DFT results

Task: estimate the MACE-MPA-0+D3(BJ) (machine-learned potential) result for Zn2CdRbCsO4 in #8.
Answer: atomic volume 17.0 Å^3/atom

Q: What does mBEEF give for In4GaAs5 in I-4?
A: The atomic volume is 27.5 Å^3/atom.

Task: estimate the PBEsol result for ZnMg4Se5 in #119.
Answer: atomic volume 25.4 Å^3/atom

Task: estimate the HSE06 result for Pb2RbCsF6 in #6.
Answer: atomic volume 26.2 Å^3/atom

Q: What does MACE-MPA-0 (machine-learned potential) give for ZnMg3Si2O8 in #8 (under uniaxial strain of +2% in the [001] direction)?
A: The atomic volume is 9.2 Å^3/atom.

Task: estimate the r2SCAN+D3(BJ) result for HgCu2SiSe4 in #121.
Answer: atomic volume 22.3 Å^3/atom

Task: estimate the HSE06 result for CsRb3Se2 in P-4m2.
Answer: atomic volume 45.5 Å^3/atom

Task: estimate the r2SCAN+rVV10 result for Sc6TaNbO2 in Fm-3m.
Answer: atomic volume 17.1 Å^3/atom

Task: estimate the HSE06 result for AgGe2P3 in #8.
Answer: atomic volume 20.9 Å^3/atom

Q: What does LDA give for SbB3P2As2 in #156?
A: The atomic volume is 15.1 Å^3/atom.

Task: estimate the optB88-vdW result for pyrite-type SiN2.
Answer: atomic volume 7.6 Å^3/atom

Task: estimate the optPBE-vdW result for bismuth triselenide in #167.
Answer: atomic volume 32.5 Å^3/atom
Measurements on Bi2Se3 (R-3m) find a volume of 28.38 Å³/atom (diffraction).

Task: estimate the HSE06 result for cristobalite-type aluminum orthophosphate in #82 ((001) biaxial strain, ε = -2%).
Answer: atomic volume 15.5 Å^3/atom
Measurements on unstrained AlPO4 (P3221) find a volume of 12.88 Å³/atom (298 K, diffraction).

Q: What does MACE-MPA-0 (machine-learned potential) give for ZnCdPt2 in #123?
A: The atomic volume is 16.0 Å^3/atom.
In experiments on it, the volume is 15.22 Å³/atom (diffraction).

Task: estimate the BEEF-vdW result for TaFe3Ni2 in Fmm2.
Answer: atomic volume 12.9 Å^3/atom

Q: What does r2SCAN give for Ni2ScSi2 in #139?
A: The atomic volume is 13.7 Å^3/atom.

Q: What does r2SCAN+D3(BJ)-ATM give for Sr2LaTaSe6 in R-3?
A: The atomic volume is 29.7 Å^3/atom.

Q: What does MEAM (force field) give for Mo in Im-3m (-0.8% biaxial strain in the (110) plane)?
A: The atomic volume is 15.4 Å^3/atom.
As measured, unstrained Mo (Im-3m) has a volume of 15.59 Å³/atom (diffraction).

Task: estimate the LDA result for Pd5Mg in #65.
Answer: atomic volume 14.3 Å^3/atom

Q: What does rMS-RPBEl give for Al4GaN5 in #82 (10 GPa)?
A: The atomic volume is 10.3 Å^3/atom.

Task: estimate the rev-vdW-DF2 result for Pt2MoW in #47.
Answer: atomic volume 15.2 Å^3/atom

Q: What does PET-MAD-S 1.6 (machine-learned potential) give for K3Fr2Cl5 in #12?
A: The atomic volume is 37.7 Å^3/atom.

Task: estimate the HSE06 result for Sn2Cd2P3Sb in #5.
Answer: atomic volume 27.6 Å^3/atom

Task: estimate the PBEsol result for Pt2Nb2Ca in #139.
Answer: atomic volume 20.2 Å^3/atom